Computed values

Crystal  Symmetry  System  Method  Remark  Result  lab value
Au2 Ga1 Mg1  P6₃/mmc  (101̄0) surface, 11.4-Å-thick slab  vdW-DF-cx  -  density of states within about 0.2 eV of the Fermi level 0.341 states/eV per atom  -
YAgCu  I4mm  (110) surface, 12.5 Å film  DFT-r2SCAN  -  surface energy 1.05 J/m2  -
Ir1 La1 Zn1  Pnma  neutral vacant Zn site (Va_{Zn}), supercell size: 24 atoms, reference: pure elements  DFT-HSE06  doubtful: it includes the strain energy of another functional's geometry  formation energy 1.59 eV  -
Cd2 Mg1 Se3  Imm2  (010) surface, 6.4-Å-thick slab  DFT-HSE06  -  mean distance to the nearest neighbour 2.582 Å; distance between the film's outermost nuclei 4.475 Å; shortest distance between two atoms 2.576 Å  -
MgCu2SiS4  Pmn21  Cr substituting for Si, 1 in 4  DFT-r2SCAN  -  lattice constant a 7.555 Å; lattice constant b 6.417 Å; lattice constant c 6.178 Å; mean distance from the doped site to its 4 nearest neighbours 2.222 Å; change in volume per atom 0.811 %  -
Rb2AgCoCl6  Fm-3m  neutral Ag vacancy, 40-atom cell, from the pure elements  DFT-r2SCAN  doubtful: the run may have ended in a false, metastable or unconverged electronic or spin state  formation energy 1.96 eV  -
ordered Y₃Mg₁.₅Zn₀.₅Ga  Cm  -  DFT-PBEsol  -  computed band gap 0.00 eV  -
Pt3Au  Pm-3m  -  DFT-r2SCAN  -  density 20.50 g/cm³; mean distance to the nearest neighbour 2.819 Å; lattice constant a 3.986 Å; mean distance from Pt to its 12 nearest neighbours 2.819 Å; mean distance from Au to its 12 nearest neighbours 2.819 Å  -
TaNbP2  C2  -  DFT-PBEsol  -  bulk modulus 211 GPa  -
TiRu2Ni3Al4  -  (110) film, about 8 Å thick, with Ag for the outermost Al  DFT-r2SCAN  -  density of states within about 0.2 eV of the Fermi level 0.630 states/eV per atom  -
ThCr2Si2-type RbCo2Se2  I4/mmm  -  r2SCAN+rVV10  -  density of states within about 0.2 eV of the Fermi level 0.527 states/eV per atom; spin polarisation near the Fermi level -59.81 %; largest spin moment on one atom 2.217 μB  ordered moment 0.59 μB (single crystal, for Co, SQUID-VSM magnetisation)
Hf2 Mo1 S8 Sn1  C2/m  neutral Li interstitial (Liᵢ), supercell size: 24 atoms, reference: pure elements  DFT-PBEsol  -  formation energy -2.40 eV  -